With CHGNet 0.3.0 (machine-learned potential), we obtain for cobalt tungsten phosphide (CoWP) in Pnma ((001) in-plane biaxial strain of -1.5%) (remark: doubtful: it relaxed to a cell whose proportions differ from the given one's by over 8%) a V/N of 12 Å^3/atom. With PET-OMat-S (machine-learned potential), we obtain for IrBC in P63mc a V/N of 14 Å^3/atom. With PBE+D3, we obtain for B1 CaS (at 3 GPa) a V/N of 22 Å^3/atom. When CaS (Fm-3m) at ambient pressure is measured, the volume is 23.03 Å³/atom (diffraction). Calculations on fluorite-type CoSi2 in Fm-3m (+1.5% uniaxial strain along [110]) with MACE-MPA-0 (machine-learned potential) yield a V/N of 13 Å^3/atom. In experiments on unstrained CoSi2 (Fm-3m), the volume is 12.87 Å³/atom (diffraction). With r2SCAN+rVV10, we obtain for nickel bromide (NiBr$_{2}$) in R$\bar{3}$m a V/N of 23 Å^3/atom. In the lab, it shows a volume of 24.21 Å³/atom (diffraction). Calculations on Ba2TaTiO6 in P4/mmm with DFT (PBEsol) yield a V/N of 13 Å^3/atom. With r2SCAN meta-GGA, we obtain for half-Heusler LuNiBi a V/N of 21 Å^3/atom. Calculations on Li6NbAsO8 in P2 (+1% uniaxial strain along [010]) with DFT (PBEsol) yield a V/N of 9 Å^3/atom. Calculations on zinc tin nitride (ZnSnN$_{2}$) in P$\bar{4}$m2 with PBE+D3 yield a V/N of 14 Å^3/atom. Calculations on ReSTe in R3m with PBE+D3(BJ) yield a V/N of 20 Å^3/atom. Experimentally, ReSTe (F-43m) has a volume of 21.19 Å³/atom (diffraction). With PET-OMat-S (machine-learned potential), we obtain for lead tin titanium oxide (Pb$_{2}$SnTiO$_{6}$) in P4mm (at 6 GPa) a V/N of 13 Å^3/atom. Calculations on zinc oxide (ZnO) in F$\bar{4}$3m with WC yield a V/N of 12 Å^3/atom. Experimentally, ZnO (P63mc) has a volume of 11.90 Å³/atom (293 K, diffraction). With SevenNet-l3i5 (machine-learned potential), we obtain for Ge3SiO8 in C2/m a V/N of 9 Å^3/atom. With DFT-LDA, we obtain for molybdenum manganese silicide (MoMn$_{2}$Si) in Fm$\bar{3}$m a V/N of 12 Å^3/atom. With DFT (PBE), we obtain for wurtzite MgTe a V/N of 35 Å^3/atom. Experiment gives MgTe (P63mc) a volume of 32.42 Å³/atom (diffraction). Calculations on the Ni-Ag-In compound NiAg$_{2}$In in P3m1 (at 6 GPa) with DFT (PBEsol) yield a V/N of 16 Å^3/atom. Calculations on lithium beryllium arsenide (LiBeAs) in P4/nmm (-1% uniaxial strain parallel to [100]) with DFT-LDA yield a V/N of 14 Å^3/atom. Experiment gives unstrained LiBeAs (P4/nmm) a volume of 14.57 Å³/atom (diffraction). Calculations on ordered InP$_{0.75}$Sb$_{0.25}$ in Amm2 (+2.4% uniaxial strain parallel to [010]) with SCAN yield a V/N of 28 Å^3/atom. Calculations on Al3B5Sb8 in P3m1 with PBE+D3(BJ) yield a V/N of 21 Å^3/atom. Calculations on InCo3Ga2O9 in Cmcm with PBE+U yield a V/N of 11 Å^3/atom. Calculations on Ag1 Al1 Pt1 Ru2 in I4mm (+4.5% uniaxial strain along [110]) with MS2 yield a V/N of 15 Å^3/atom. Calculations on AlB$_{2}$P$_{3}$ in Cmcm (at 4 GPa) with rev-vdW-DF2 yield a V/N of 13 Å^3/atom. Calculations on tin zinc oxide (Sn$_{2}$ZnO$_{3}$) in Cmm2 with r2SCAN meta-GGA yield a V/N of 18 Å^3/atom. Calculations on the Fe-Pd-Ag-In compound FePdAgIn in F$\bar{4}$3m with DFT (PBEsol) yield a V/N of 16 Å^3/atom. Calculations on Ge2BiAsTe5 in P3m1 with rev-vdW-DF2 yield a V/N of 29 Å^3/atom. Calculations on ordered Sn$_{0.25}$Si$_{0.75}$ in P3m1 (+1.6% uniaxial strain parallel to [11$\bar{2}$0]) with GFN1-xTB (tight binding) yield a V/N of 24 Å^3/atom. With DFT (PBE), we obtain for corundum-type Ti$_{2}$O$_{3}$ in R$\bar{3}$c (+0.5% uniaxial strain parallel to [0001]) a V/N of 11 Å^3/atom. As measured, unstrained Ti2O3 (R-3c) has a volume of 10.53 Å³/atom (diffraction). With r2SCAN meta-GGA, we obtain for scrutinyite-type SnO$_{2}$ (-0.75% uniaxial strain parallel to [100]) a V/N of 12 Å^3/atom. As measured, unstrained SnO2 (P42/mnm) has a volume of 11.91 Å³/atom (diffraction). With PBE+U, we obtain for gadolinium samarium cobalt carbide (GdSm$_{3}$Co$_{14}$C$_{6}$) in P6/mmm a V/N of 11 Å^3/atom. Calculations on ScVPSb in P6$_{3}$mc (at 10 GPa) with PW91 yield a V/N of 17 Å^3/atom. With MACE-MPA-0 (machine-learned potential), we obtain for Hf$_{2}$NS in Pmm2 a V/N of 15 Å^3/atom. With DFT (PBE), we obtain for iron silicide (Fe$_{3}$Si) in Pm$\bar{3}$m a V/N of 11 Å^3/atom. Experimentally, Fe3Si (Fm-3m) has a volume of 11.24 Å³/atom (diffraction).